Computed values

## thallous telluride (P-3m1), +1.5% (0001) biaxial strain
HSE results
calculated electronic band gap: 0.48 eV

## InGa3S4 (R3m), at 8 GPa
HSE06+D3(BJ) results
calculated electronic band gap: 1.66 eV

## r-boron nitride, at 3 GPa
B3LYP results
calculated electronic band gap: 5.67 eV
measured: BN (3-layer polytype, R3m) at ambient pressure: optical gap 5.95 eV (8 K, micro-photoluminescence)

## Al5Sb3Se3 (Pmm2), +1.6% strain applied along the [010] axis
RS-DDH results
calculated electronic band gap: 1.49 eV

## Mn6ZnGeN2 (P4/mmm)
MS1 results
remark: doubtful: the cell isn't fully relaxed
calculated electronic band gap: 0.00 eV

## Pb2SeTe (Fd-3m)
GAM results
calculated electronic band gap: 0.87 eV
measured: PbSe0.5Te0.5 (alloy, Fm-3m): band gap 0.3 eV (300 K, optical gap)

## Sn4S3Se (Pmm2)
HSE results
calculated electronic band gap: 0.58 eV
measured: SnS0.75Se0.25 (alloy, orthorhombic, Pnma): smallest direct gap 1.2 eV (film, UV-Vis transmission)

## chalcopyrite cadmium germanium diarsenide (I-42d)
r²SCAN results
remark: doubtful: the gap is so narrow that the bands may be crossed or inverted
calculated electronic band gap: 0.10 eV
measured: band gap 0.57 eV

## C6Al2Cl10N2S4 (P-1), +2% axial strain along [001] at fixed cross-section
DFT-LDA results
calculated electronic band gap: 0.84 eV

## SiGe5O12 (Cm)
evGW0@r2SCAN results
calculated electronic band gap: 7.04 eV

## Ag2CuPO4 (P1), +1.6% strain applied along the [001] axis
GGA-PBEsol results
calculated electronic band gap: 0.39 eV

## SrPb2Br6 (R-3m)
rVV10 results
calculated electronic band gap: 2.26 eV

## Ta2SiSeTe (P3m1), +2% strain applied along the [1-100] axis
rSCAN results
calculated electronic band gap: 0.00 eV

## C5H5ClIN (P2_1/m)
HSE06+D3(BJ) results
calculated electronic band gap: 3.07 eV

## MnFe3CoNi (Amm2)
DFT-LDA results
calculated electronic band gap: 0.00 eV

## Nb8Ru (I4/mmm), +0.5% strain applied along the [100] axis
r²SCAN results
calculated electronic band gap: 0.00 eV

## LaBiH2I4 (C2/m)
HSE03 results
calculated electronic band gap: 2.22 eV

## BaV2PbO6 (P4/mmm)
PBEsol+DMFT results
calculated electronic band gap: 0.00 eV

## Hf2Sn3S2Se8 (P3m1), +1.5% (0001) biaxial strain
rev-vdW-DF2 results
calculated electronic band gap: 0.47 eV

## MgTiCl6 (P-3)
GW (G₀W₀@r2SCAN) results
calculated electronic band gap: 4.12 eV

## Co6AlGaSi4 (P6/mmm)
HSE results
calculated electronic band gap: 0.00 eV

## ZrSn2S4Se2 (Cm)
optB88-vdW results
calculated electronic band gap: 0.50 eV

## Os2Sb2TeS (P-1), -3.6% strain applied along the [010] axis
HSE results
calculated electronic band gap: 1.26 eV

## C5H5BO4 (P2_1/c)
DD-RSH-CAM results
calculated electronic band gap: 5.34 eV

## YPd2Mg3 (P6/mmm), using the YNi2Mg3 cell parameters
HSE03 results
calculated electronic band gap: 0.00 eV

## Ag3AlGa2S6 (P31c), +2.4% uniaxial strain along [11-20], other dimensions held
HSE results
calculated electronic band gap: 2.03 eV

## Pt2Nb2MoWS12 (C2)
HSE results
calculated electronic band gap: 0.00 eV

## Mg2Ru2Ga3 (C2/m)
PBEsol+DMFT results
calculated electronic band gap: 0.00 eV

## PbSnSb2O8 (C2/m)
QSGW results
calculated electronic band gap: 3.72 eV

## Sb2O2Se (Immm), at 0.5 GPa
GGA-PBEsol results
calculated electronic band gap: 0.00 eV

## LiNbO2 (P63/mmc), +1.5% uniaxial strain along [1-100]
B3PW91 results
calculated electronic band gap: 2.69 eV

## diiron silicide (P-62m), at 3 GPa
PBEsol+DMFT results
calculated electronic band gap: 0.00 eV